We ran PET-OMat-S+D3(BJ) (machine-learned potential) on CuLi2PS4 [Aem2] and found that its atomic volume is 17.8 A^3/atom.
We ran DFT-PBEsol on Al2InP2Sb [I-4m2] and found that its atomic volume is 24.8 A^3/atom.
We ran hybrid DFT (HSE06) on KBaHgSb [F-43m] and found that its atomic volume is 36.3 A^3/atom.
We ran DFT-PBEsol on La2AsSe [C2/c] and found that its atomic volume is 27.9 A^3/atom.
We ran DFT-PBEsol on Ag3CuO4 [Fmmm] and found that its atomic volume is 13.4 A^3/atom.
When Ag5Te2S [C2/c] is calculated with PET-OMAD-S (machine-learned potential), the atomic volume is 24.1 A^3/atom.
When Al5Pt2Ta [Fmmm] is calculated with PET-OMat-S (machine-learned potential), the atomic volume is 15.7 A^3/atom.
When Si4C [R-3m] is calculated with PET-OMAD-S (machine-learned potential), the atomic volume is 15.7 A^3/atom.
When Ga2PdHf6 [P-62m] is calculated with DFT-PBEsol, the atomic volume is 19.3 A^3/atom.
When Al4RhEuSi2 [P4/mmm] is calculated with MACE-MPA-0 (machine-learned potential), the atomic volume is 18.0 A^3/atom. In the lab, it shows a volume of 18.07 Å³/atom (295 K, diffraction).
When Cd4ZnMgS2Se4 [Cm] is calculated with DFT (r2SCAN), the atomic volume is 26.1 A^3/atom.
We ran optB86b-vdW on NiSe2 [P-3m1] and found that its atomic volume is 17.9 A^3/atom. Measurements on NiSe2 (Pa-3) find a volume of 17.65 Å³/atom (diffraction).